Computed values

the SnTe3(114) surface [P4/mmm, no. 123] was studied in r²SCAN+rVV10, where its surface energy σ equals 0.29 J/m^2. ZrTaO4 [P2_1/c, no. 14] was studied in r²SCAN (remark: the magnetic order is undecided), where its largest site-resolved magnetic moment equals 0.15 Bohr magnetons, its μ0M equals 0.08 T, its magnitude of the spin polarisation of the Fermi-level density of states equals 31 % and its E(lowest non-FM order) − E(FM) equals 2 meV per magnetic atom. Within r²SCAN, Cu16InB15S32 [P-4, no. 81] is found to have a V/N of 14.5 Å³/atom. Within r²SCAN, the Co5Ni2Pt5(-121) surface [P-1, no. 2] is found to have a vacuum work function of 5.02 eV. A neutral O vacancy in Tl4RhRu3O14 [Pmma] (O-rich) was studied in r²SCAN, where its ΔEf equals 0.47 eV. Within HSE06, ZnSc2Se4 [P6_3mc, no. 186] is found to have a theoretical band gap Eg of 1.49 eV. When ZnSc2Se4 (Fd-3m) is measured, the band gap is 1.35 eV (powder, diffuse reflectance). Within r²SCAN, Sc2Os [Fd-3m, no. 227] is found to have a bulk modulus B0 of 119 GPa. Within r²SCAN, the Fe2Pt3Bi(001) surface [I4/mmm, no. 139] is found to have a surface energy σ of 0.16 J/m^2. RbGd2CuO4 [P-3m1] was studied in r²SCAN+U+rVV10, where its largest site-resolved magnetic moment equals 6.85 Bohr magnetons, its μ0M equals 0.00 T and its E(lowest non-FM order) − E(FM) equals -4.7 meV per magnetic atom. Within r²SCAN, the (100) surface of Pb2AlNbO6 [Fm-3m] is found to have an IP of 5.47 eV. Within r²SCAN, NaSrCaInO4 [P2/c, no. 13] is found to have a V/N of 13.8 Å³/atom. Within r²SCAN, Sr8Ca7CrO16 [P-1, no. 2] is found to have a V/N of 15.4 Å³/atom.